Computed values

Pr$_3$Tl (Pm$\bar{3}$m, #221) (lattice fixed to that of La$_3$Tl) was studied in DFT (r2SCAN), where its magnetic moment per atom equals 2.12 Bohr magnetons per atom. Measurements on unstrained Pr3Tl (Cu3Au type, Pm-3m) find a saturation moment per atom of 0.563 μB (approximate value, per Pr).
Within AM05, Sr$_2$BiNbO$_6$ (P4/mmm, #123) (under 10 GPa) is found to have a N(E) within ~0.2 eV of E$_F$ of 0.133 states/eV per atom.
Ba$_2$NI (R$\bar{3}$m, #166) was studied in DFT (PBE), where its harmonic mean of the directional hole effective masses equals 1.701 m0.
Within DFT (PBE), BaPbTi$_2$O$_6$ (Pmm2, #25) (biaxial ε$_∥$ = -3%, (100) plane) is found to have an atomic volume of 13.4 Å3/atom.
Within PET-OMat-S (machine-learned potential), Mo2VN3 (Pmn21) is found to have a minimum optical phonon frequency ω$_{min}$ at the Γ point (imaginary modes negative) of 144.7 cm^-1.
Fe$_7$Co (Im$\bar{3}$m, #229) (biaxial ε$_∥$ = +1.2%, (001) plane) was studied in PET-OMat-S (machine-learned potential), where its atomic volume equals 11.6 Å3/atom.
ScInN$_2$ (R$\bar{3}$m, #166) was studied in DFT-LDA, where its total (electronic + ionic) dielectric constant equals 40.6.
cinnabar-type CdTe (P3$_2$21, #154) was studied in PBE+D3 (remark: doubtful: it includes the strain energy of another functional's geometry), where its formation energy from the elements equals -0.35 eV per atom. As measured, CdTe (F-43m) has a formation enthalpy of -102.6 kJ/mol, or -0.5317 eV/atom (298 K).
Within HSE06@PBE, TlGaTe$_2$ (I4/mcm, #140) is found to have a computed VBM–CBM gap of 0.92 eV. Measurements on TlGaTe2 (I4/mcm) find a band gap of 1.2 eV (indirect).
In$_2$NP (P3m1, #156) was studied in DFT (PBE), where its atomic volume equals 20.9 Å3/atom.
Within WC, SnO2 (P42/nmc) (on the lattice of ZrO2) is found to have a computed VBM–CBM gap of 0.72 eV. Experiment gives unstrained SnO2 (rutile, P42/mnm) a band gap of 3.8 eV (powder, UV-vis-NIR diffuse reflectance).
VMnB$_4$ (Pmmm, #47) (biaxial ε$_∥$ = -2.4%, (100) plane) was studied in DFT (PBE), where its magnetic moment per atom equals 0.25 Bohr magnetons per atom.
Ga$_3$PAsSb (Imm2, #44) was studied in hybrid DFT (HSE06), where its computed VBM–CBM gap equals 1.18 eV.
Pb$_2$TiTaO$_6$ (Fm$\bar{3}$m, #225) (under 4 GPa) was studied in MACE-MPA-0 (machine-learned potential), where its atomic volume equals 12.9 Å3/atom.
CuAlC$_2$O$_6$ (R$\bar{3}$, #148) was studied in DFT (r2SCAN), where its computed VBM–CBM gap equals 1.81 eV.
Within PET-MAD-S 1.6 (machine-learned potential), Nb3WNi4Si4 (Pm) (-0.8% biaxial strain in the (001) plane) is found to have a ΔE vs. the undeformed cell of 1.882 meV/atom and an average in-plane stress (σ$_{xx}$ + σ$_{yy}$)/2 (tensile > 0) of -2.939 GPa.
Nb2RuPt (P4/mmm) was studied in rev-vdW-DF2, where its mean Fermi velocity ⟨v$_F$⟩ equals 4.453 10⁵ m/s.
Within DFT (PBE), Pb$_3$SnRu$_2$O$_9$ (P4/mmm, #123) (biaxial ε$_∥$ = +1%, (110) plane) is found to have a magnetic moment per atom of 0.26 Bohr magnetons per atom.
Tb2CrGa6Ge2 (P4/mmm) was studied in DFT (PBE), where its atomic volume equals 19.1 Å3/atom.
OsAl2 (I4/mmm) (-1.6% biaxial strain in the (001) plane) was studied in PET-OMAD-S (machine-learned potential), where its minimum optical phonon frequency ω$_{min}$ at the Γ point (imaginary modes negative) equals 245.4 cm^-1.
ZrSiC$_2$ (R3m, #160) (lattice fixed to that of TiSiC$_2$) was studied in optB88-vdW, where its conduction-band effective mass equals 0.44 m0.
monoclinic SrBiO$_3$ (biaxial ε$_∥$ = +4.5%, (001) plane) was studied in PET-OMAD-S (machine-learned potential), where its ΔE vs. the undeformed cell equals 41.13 meV/atom and its average in-plane stress (σ$_{xx}$ + σ$_{yy}$)/2 (tensile > 0) equals 9.071 GPa.
Within DFT (PBEsol), In$_2$GaAlO$_6$ (P$\bar{6}$m2, #187) (uniaxial strain ∥ [0001]: +2.4%) is found to have an atomic volume of 11.4 Å3/atom.
LaSn$_2$TaO$_6$ (C2/m, #12) was studied in MACE-MPA-0 (machine-learned potential), where its formation energy from the elements equals -2.46 eV per atom.
Within DFT (PBE), Nb$_2$MnB$_2$ (P4/mbm, #127) (NSP calculation) (remark: doubtful: it includes the strain energy of another functional's geometry) is found to have an energy relative to the FM-initialized state of 13.29 meV per Mn atom.
CrMnO$_4$ (Cmmm, #65) was studied in MACE-MPA-0 (machine-learned potential) (remark: without LO-TO splitting), where its highest phonon wavenumber at q = 0 (without LO–TO splitting) equals 638 cm^-1.
Ni2CuAl3 (P4mm) was studied in DFT (PBE), where its N(E) within ~0.2 eV of E$_F$ equals 0.355 states/eV per atom.
Pb$_2$NbTiO$_6$ (P4/mmm, #123) (uniaxial strain ∥ [110]: +1%) was studied in DFT (PBE), where its magnetic moment per atom equals 0.01 Bohr magnetons per atom.
Within DFT (PBE), Ni$_3$Pd (Fm$\bar{3}$m, #225) is found to have a density of 9.576 g/cc, an average nearest-neighbor distance of 2.515 Å, an a of 5.808 Å and an average of the 8 shortest interatomic distances from the Pd site of 2.515 Å.
Within MS2, Ge$_3$N$_4$ (I$\bar{4}$3d, #220) (remark: doubtful: it includes the strain energy of another functional's geometry) is found to have a ΔE (vs. P31c phase) of 52.12 meV/atom.
Within BLYP, CdAs (Fm$\bar{3}$m, #225) is found to have a N(E) within ~0.2 eV of E$_F$ of 0.609 states/eV per atom and a mean Fermi velocity ⟨v$_F$⟩ of 8.496 10⁵ m/s.
EuGa$_2$ (P6/mmm, #191) was studied in DFT (PBEsol), where its mean Fermi velocity ⟨v$_F$⟩ equals 2.591 10⁵ m/s and its largest local magnetic moment (spin contribution) equals 6.518 Bohr magnetons.